We ran r2SCAN meta-GGA on tetragonal LaWRu₄Ge₃ (P4/mmm, #123) and found that its mean atomic volume is 16.8 Å³/atom. When monoclinic BaFe₂TeSe₂ (Pm, #6) is calculated with r2SCAN meta-GGA, the mean atomic volume is 27.2 Å³/atom. We ran r2SCAN meta-GGA on perovskite GdNiO₃ (Pnma, #62) and found that its mean atomic volume is 10.7 Å³/atom. When β-NbON is calculated with HSE06 hybrid DFT, the mean atomic volume is 10.6 Å³/atom. In experiments on it, the volume is 10.65 Å³/atom (diffraction). We ran r²SCAN+rVV10 on orthorhombic Rb₂K₄S₃ (Amm2, #38) and found that its mean atomic volume is 30.9 Å³/atom. We ran r²SCAN+rVV10 on monoclinic KH₂PO₄ (Cc, #9) and found that its mean atomic volume is 11.7 Å³/atom. Measurements on KH2PO4 (Fdd2) find a volume of 11.85 Å³/atom (diffraction). When hexagonal Y₃Cu₂BeAl₃ (P-62m, #189) is calculated with r2SCAN meta-GGA, the mean atomic volume is 18.8 Å³/atom. We ran r2SCAN meta-GGA on Li6SiS4I2 (P1) and found that its mean atomic volume is 22.3 Å³/atom. When rhombohedral NaAg₄F₅ (R-3m, #166) is calculated with r2SCAN meta-GGA, the mean atomic volume is 13.8 Å³/atom. When rhombohedral Tl₂PbTe₂ (R-3m, #166) is calculated with r²SCAN+rVV10, the mean atomic volume is 34.4 Å³/atom. When orthorhombic Pb₂FeNbO₆ (Amm2, #38) is calculated with r²SCAN+U, the mean atomic volume is 13.6 Å³/atom. When monoclinic Ta₂NbBr₂Cl₅ (C2/m, #12) is calculated with r²SCAN+rVV10, the mean atomic volume is 23.6 Å³/atom. When Rb3NiO2 (P42/mnm) is calculated with r2SCAN meta-GGA, the mean atomic volume is 24.0 Å³/atom. We ran r2SCAN meta-GGA on hexagonal Sr₂Ir₃Zn (P6₃/mmc, #194) and found that its mean atomic volume is 19.3 Å³/atom. We ran r2SCAN meta-GGA on tetragonal BaSrMo₂O₆ (P4/mmm, #123) and found that its mean atomic volume is 13.0 Å³/atom. We ran r2SCAN meta-GGA on La2ScCrO6 (C2/c) and found that its mean atomic volume is 12.5 Å³/atom.